DFT results

A (100) slab of GaAlO3 (gallium aluminum oxide) [Pmn21] (7.7-Å-thick slab) was studied in HSEsol (remark: doubtful: the cells may differ in a second way, such as a distortion that only some of them made, so their differences needn't come from the stated change), where its conduction band minimum below the vacuum level equals 3.74 eV.
the ordered Hf0.5Ti0.5Se2 (110) surface [I41/amd] (12.5-Å-thick slab) was studied in LDA, where its conduction band minimum below the vacuum level equals 5.34 eV.
Within PBEsol, the Hg2MgS2Se (100) surface [I-4m2] (4.2-Å-thick slab) is found to have a conduction band minimum below the vacuum level of 4.09 eV.
In experiments on MoTe2 (P63/mmc), the electron affinity is 4.14 eV (film, 5.6 nm, UPS valence edge combined with the Tauc gap). Within rev-vdW-DF2, a 2D form of 2H-molybdenum ditelluride (3-layer stack) is found to have a conduction band minimum below the vacuum level of 4.16 eV.